First-principles data

With GGA-PBEsol, we obtain for rhombohedral MnSiO3 (manganese metasilicate) [R3c] (pressurized to 2.5 GPa) a mean atomic volume of 8.6 Å³ per atom. Experimentally, MnSiO3 (P-1) at ambient pressure has a volume of 11.50 Å³/atom (diffraction).
With revPBE, we obtain for orthorhombic Ag5CuGaSn intermetallic [Pmm2] a mean atomic volume of 18.4 Å³ per atom.
With r²SCAN, we obtain for ZrO2 [Pca21] a mean atomic volume of 11.4 Å³ per atom. In the lab, it shows a volume of 11.28 Å³/atom (diffraction).
Calculations on GaAl3P2Sb2 [P-4m2] (+2% biaxial strain in the (001) plane) with GGA-PBE yield a mean atomic volume of 25.6 Å³ per atom.
With CHGNet 0.3.0 (machine-learned potential), we obtain for monoclinic cadmium manganese telluride CdMnTe2 [Cm] ((001) in-plane biaxial strain of +0.75%) a mean atomic volume of 34.3 Å³ per atom.
Calculations on tetragonal tin cadmium oxide Sn2CdO3 [P4/nmm] with rev-vdW-DF2 yield a mean atomic volume of 19.0 Å³ per atom.
With GGA-PBEsol, we obtain for rhombohedral iridium nickel silicide IrNiSi4 [R-3m] (pressurized to 2 GPa) a mean atomic volume of 14.1 Å³ per atom.
With SevenNet-0 (machine-learned potential), we obtain for rhombohedral LuLaPCl [R3m] a mean atomic volume of 24.3 Å³ per atom.
With PBE+D3(BJ), we obtain for trigonal ordered In0.75Ga0.25Te0.5Se0.5 [P3m1] ((0001) in-plane biaxial strain of -2.4%) a mean atomic volume of 30.0 Å³ per atom.
Calculations on monoclinic ordered Ta0.25Nb0.75Se2 [P2/m] (+0.75% uniaxial deformation along [100]) with MACE-MPA-0 (machine-learned potential) yield a mean atomic volume of 22.4 Å³ per atom.
Calculations on monoclinic B2NP [C2/m] (pressurized to 1 GPa) with PBE+D3(BJ) yield a mean atomic volume of 11.6 Å³ per atom.
With GGA-PBE, we obtain for PbSi4Ge5 [R3m] a mean atomic volume of 24.6 Å³ per atom.
With PET-OMAD-S (machine-learned potential), we obtain for Cd3Zn3C2Te2 [Cmm2] (+2.4% biaxial strain in the (001) plane) a mean atomic volume of 20.0 Å³ per atom.
With PBE+D3(BJ), we obtain for tetragonal Sn2CS2 [I4/mmm] a mean atomic volume of 17.8 Å³ per atom.
With PBE+U, we obtain for Rb2Na3VO4 [Ibam] a mean atomic volume of 19.2 Å³ per atom.
Calculations on orthorhombic ZrGeO4 (zirconium germanate) [Cmmm] (pressurized to 1.5 GPa) with PW91 yield a mean atomic volume of 11.4 Å³ per atom. In the lab, ZrGeO4 (I41/a) at ambient pressure shows a volume of 10.41 Å³/atom (diffraction).